{"compound": "NbV3O8", "space_group": "Cmmm", "method": "PBE", "near-Fermi-level density of states (DOS, window half-width ≈ 0.4 eV) [states/eV per atom]": 0.433, "spin polarization ratio near the Fermi energy [%]": 87.75, "largest atomic spin magnetic moment [μ_B]": 1.045}
{"compound": "Si5C7", "space_group": "Amm2", "system": "at 0.5 GPa", "method": "r2SCAN+rVV10", "near-Fermi-level density of states (DOS, window half-width ≈ 0.4 eV) [states/eV per atom]": 0.222}
{"compound": "Zn3S4", "space_group": "Fd-3m", "method": "RPBE", "near-Fermi-level density of states (DOS, window half-width ≈ 0.4 eV) [states/eV per atom]": 0.724}
{"compound": "monoclinic Re4S5Se3", "space_group": "Pm", "system": "ε_biax = -1.5% in the (001) plane", "method": "PBE+D3(BJ)", "near-Fermi-level density of states (DOS, window half-width ≈ 0.4 eV) [states/eV per atom]": 0.278, "strain energy [meV atom⁻¹]": 6.115, "average in-plane normal stress (+ tensile, − compressive) [GPa]": -3.680}
{"compound": "orthorhombic MnCoSi", "space_group": "Pnma", "method": "LDA (VWN)", "near-Fermi-level density of states (DOS, window half-width ≈ 0.4 eV) [states/eV per atom]": 0.781, "spin polarization ratio near the Fermi energy [%]": -18.25, "largest atomic spin magnetic moment [μ_B]": 2.769, "measured": "ordered moment 2.2 μB (for Mn, roughly, in the non-collinear state)"}
{"compound": "trigonal NbSeTe", "space_group": "P3m1", "method": "r2SCAN", "near-Fermi-level density of states (DOS, window half-width ≈ 0.4 eV) [states/eV per atom]": 0.724}
{"compound": "trigonal MoNbTa2Se8", "space_group": "P3m1", "method": "LDA", "remark": "doubtful", "near-Fermi-level density of states (DOS, window half-width ≈ 0.4 eV) [states/eV per atom]": 0.524}
{"compound": "orthorhombic SnHgMn2", "space_group": "Pmmm", "system": "ε_biax = +3% in the (100) plane", "method": "LDA", "near-Fermi-level density of states (DOS, window half-width ≈ 0.4 eV) [states/eV per atom]": 0.688, "largest atomic spin magnetic moment [μ_B]": 3.880}
{"compound": "Ti2NbVS8", "space_group": "Pmmm", "method": "r2SCAN", "near-Fermi-level density of states (DOS, window half-width ≈ 0.4 eV) [states/eV per atom]": 0.386, "spin polarization ratio near the Fermi energy [%]": 50.39, "largest atomic spin magnetic moment [μ_B]": 1.410}
{"compound": "orthorhombic ReNb2WS8", "space_group": "Pmm2", "system": "ε_biax = -2% in the (001) plane", "method": "GFN1-xTB (tight binding)", "remark": "doubtful: it relaxed to a cell whose proportions differ from the given one's by over 8%", "near-Fermi-level density of states (DOS, window half-width ≈ 0.4 eV) [states/eV per atom]": 0.424, "strain energy [meV atom⁻¹]": 5.724, "average in-plane normal stress (+ tensile, − compressive) [GPa]": -3.118}
{"compound": "orthorhombic Ti3ZrSi4", "space_group": "Cmc2_1", "system": "ε_biax = -1.5% in the (100) plane", "method": "PBE", "near-Fermi-level density of states (DOS, window half-width ≈ 0.4 eV) [states/eV per atom]": 0.384, "strain energy [meV atom⁻¹]": 6.001, "average in-plane normal stress (+ tensile, − compressive) [GPa]": -4.271}
{"compound": "RuCoNi2Si8", "space_group": "P2/m", "system": "at 7.5 GPa", "method": "WC", "near-Fermi-level density of states (DOS, window half-width ≈ 0.4 eV) [states/eV per atom]": 0.266}
{"compound": "orthorhombic CoNiSi", "space_group": "Pnma", "method": "rVV10", "remark": "doubtful: the average over energy may be far from the value at the Fermi level itself, and can even change the other way", "near-Fermi-level density of states (DOS, window half-width ≈ 0.4 eV) [states/eV per atom]": 0.742}
{"compound": "orthorhombic ZrNbO4", "space_group": "Pmn2_1", "method": "PBEsol", "near-Fermi-level density of states (DOS, window half-width ≈ 0.4 eV) [states/eV per atom]": 0.391}
{"compound": "hexagonal Cr6YGe6", "space_group": "P6/mmm", "system": "+1% [0001] uniaxial strain, lateral dimensions fixed", "method": "PBEsol", "near-Fermi-level density of states (DOS, window half-width ≈ 0.4 eV) [states/eV per atom]": 0.806, "strain energy [meV atom⁻¹]": 1.528, "σ (uniaxial, tension positive) [GPa]": 3.917}
{"compound": "PdMn", "space_group": "P4/mmm", "method": "BLYP", "near-Fermi-level density of states (DOS, window half-width ≈ 0.4 eV) [states/eV per atom]": 0.512, "largest atomic spin magnetic moment [μ_B]": 3.776, "measured": "PdMn (CuAuI type, P4/mmm): ordered moment 4.4 μB (for Mn, 298 K, neutron diffraction)"}
{"compound": "HfCo6Ge6", "space_group": "P6/mmm", "system": "-1.6% uniaxial strain along [1-100]", "method": "PBE", "near-Fermi-level density of states (DOS, window half-width ≈ 0.4 eV) [states/eV per atom]": 0.736, "strain energy [meV atom⁻¹]": 2.874, "σ (uniaxial, tension positive) [GPa]": -4.263}
{"compound": "trigonal Al2NP", "space_group": "P3m1", "method": "r2SCAN", "near-Fermi-level density of states (DOS, window half-width ≈ 0.4 eV) [states/eV per atom]": 0.136}
{"compound": "Sn4SSe7", "space_group": "P3m1", "method": "LDA", "near-Fermi-level density of states (DOS, window half-width ≈ 0.4 eV) [states/eV per atom]": 0.401}
{"compound": "hexagonal FeSr3N3", "space_group": "P6_3/m", "system": "lattice fixed to that of Ba3FeN3", "method": "LDA", "remark": "doubtful", "near-Fermi-level density of states (DOS, window half-width ≈ 0.4 eV) [states/eV per atom]": 0.320}
{"compound": "tetragonal V4TiSi3", "space_group": "I4/mcm", "system": "ε_biax = -3% in the (001) plane", "method": "r2SCAN", "remark": "doubtful: the average over energy may be far from the value at the Fermi level itself, and can even change the other way", "near-Fermi-level density of states (DOS, window half-width ≈ 0.4 eV) [states/eV per atom]": 0.798}
{"compound": "monoclinic ReMo3S6Se2", "space_group": "Cm", "system": "ε_biax = -0.75% in the (100) plane", "method": "GFN1-xTB (tight binding)", "near-Fermi-level density of states (DOS, window half-width ≈ 0.4 eV) [states/eV per atom]": 0.240}
{"compound": "Pt2AlCu9", "space_group": "P4/mmm", "method": "PW91", "near-Fermi-level density of states (DOS, window half-width ≈ 0.4 eV) [states/eV per atom]": 0.310}
{"compound": "W2Ta2GeSi7", "space_group": "Pm", "method": "r2SCAN", "near-Fermi-level density of states (DOS, window half-width ≈ 0.4 eV) [states/eV per atom]": 0.227}
{"compound": "orthorhombic Al4TaW", "space_group": "Imma", "method": "PBE", "near-Fermi-level density of states (DOS, window half-width ≈ 0.4 eV) [states/eV per atom]": 0.561}
{"compound": "monoclinic WVNbS8", "space_group": "Cm", "method": "r2SCAN", "near-Fermi-level density of states (DOS, window half-width ≈ 0.4 eV) [states/eV per atom]": 0.236}
{"compound": "rhombohedral Zr5Hf2N7", "space_group": "R-3m", "system": "-2.25% (0001) biaxial strain, out-of-plane dimension fixed", "method": "LDA", "near-Fermi-level density of states (DOS, window half-width ≈ 0.4 eV) [states/eV per atom]": 0.306}
{"compound": "trigonal Ti4S5Se3", "space_group": "P3m1", "system": "ordered, space group P3m1, 15% unlike pairs", "method": "LDA", "near-Fermi-level density of states (DOS, window half-width ≈ 0.4 eV) [states/eV per atom]": 0.446}
{"compound": "NiSe2", "space_group": "Pa-3", "system": "+3% biaxial strain in the (111) plane, other dimensions held", "method": "LDA", "near-Fermi-level density of states (DOS, window half-width ≈ 0.4 eV) [states/eV per atom]": 0.656}
{"compound": "rhombohedral NiCo3Si8", "space_group": "R-3m", "method": "PBE", "near-Fermi-level density of states (DOS, window half-width ≈ 0.4 eV) [states/eV per atom]": 0.278}
{"compound": "trigonal Al2Ti8C3N3", "space_group": "P-3m1", "method": "PBEsol", "remark": "doubtful: the average over energy may be far from the value at the Fermi level itself, and can even change the other way", "near-Fermi-level density of states (DOS, window half-width ≈ 0.4 eV) [states/eV per atom]": 0.436}
{"compound": "trigonal SnW2TaSe3S5", "space_group": "P3m1", "system": "+2.4% (0001) biaxial strain, out-of-plane dimension fixed", "method": "vdW-DF-cx", "remark": "doubtful: the result may owe much to the strain of another method's geometry", "near-Fermi-level density of states (DOS, window half-width ≈ 0.4 eV) [states/eV per atom]": 0.314}